DFT results

When 10H-SiC (P3m1) (ε_[0001] = -1%, uniaxial) is calculated with PBEsol, the cell volume per atom is 10.2 Å^3/atom. Measurements on unstrained SiC (P3m1) find a volume of 10.34 Å³/atom (diffraction).